monoclinic Cu$_{5}$Au (P2/m) by EAM (force field) → volume 12.7 Å^3/atom
In3Ga2As2P3 (R3m) by r2SCAN+SOC → volume 24.6 Å^3/atom
cubic Nb$_{3}$Rh (Fm-3m) by MACE-MPA-0 (machine-learned potential) → volume 17.1 Å^3/atom; vs observed: Nb3Rh (Pm-3n): volume 16.73 Å³/atom (diffraction)
tetragonal Na$_{2}$RuO$_{2}$Cl$_{4}$ (I4/mmm) by LDA → volume 17.8 Å^3/atom
In5GaS8 (I-4), at 8 GPa by r2SCAN+SOC → volume 19.3 Å^3/atom
TlSbTeO6 (P312), +1% biaxial strain in the (0001) plane by GGA-PBEsol → volume 16.8 Å^3/atom
rhombohedral ScNaSSe (R3m) by SevenNet-l3i5 (machine-learned potential) → volume 24.2 Å^3/atom
cubic Pt$_{6}$MgAl (Fm-3m) by LAK → volume 15.4 Å^3/atom
monoclinic Mg$_{2}$HgZnSeTe$_{3}$ (Cm) by HISS → volume 30.8 Å^3/atom
monoclinic Cs$_{2}$Ga$_{2}$SeTe$_{3}$ (C2) by r²SCAN → volume 38.4 Å^3/atom
CuGaC4N4 (P-43m) by PET-OMAD-S (machine-learned potential) → volume 19.4 Å^3/atom
tetragonal AgCuZnSiSe$_{4}$ (I-4), -1% isotropic strain within the (100) plane by GGA-PBEsol → volume 21.9 Å^3/atom
rhombohedral BaWF$_{6}$ (R-3m) by GGA-PBEsol (remark: doubtful: it relaxed to a cell whose proportions differ from the given one's by over 8%) → volume 14.8 Å^3/atom
monoclinic Cd$_{3}$Zn$_{2}$STe$_{4}$ (Cm), -1.2% isotropic strain within the (010) plane by r²SCAN → volume 29.9 Å^3/atom
SrCaBiI (R3m) by PET-OMAD-S (machine-learned potential) → volume 36.7 Å^3/atom
tetragonal Na$_{2}$GeMoN$_{4}$ (I-4), [001] axis strained uniaxially by +0.8% by r²SCAN → volume 14.2 Å^3/atom
PtNiCu2 (I-4m2) by PET-OMat-S (machine-learned potential) → volume 12.6 Å^3/atom
hexagonal V$_{4}$B$_{2}$SnGe (P-6m2) by r²SCAN → volume 13.1 Å^3/atom
cubic Y$_{2}$PtAg (Fm-3m) by PET-OMAD-S (machine-learned potential) → volume 21.4 Å^3/atom
tetragonal Ti$_{4}$AuAg (P4/mmm) by r²SCAN → volume 17.0 Å^3/atom
monoclinic NbSe$_{2}$Br$_{2}$ (C2/m) by PET-OMAD-S+D3(BJ) (machine-learned potential) (remark: doubtful: it relaxed to a cell whose proportions differ from the given one's by over 8%) → volume 22.9 Å^3/atom; vs observed: volume 25.58 Å³/atom (293 K, diffraction)
PbHg2ZnTe4 (Pmm2) by PBE0 → volume 36.3 Å^3/atom
trigonal selenium (P3$_{1}$21) by rev-vdW-DF2 → volume 25.6 Å^3/atom; vs observed: volume 27.10 Å³/atom (diffraction)
rhombohedral SrAg$_{2}$PbCl$_{6}$ (R-3), under 4.5 GPa by r²SCAN → volume 25.1 Å^3/atom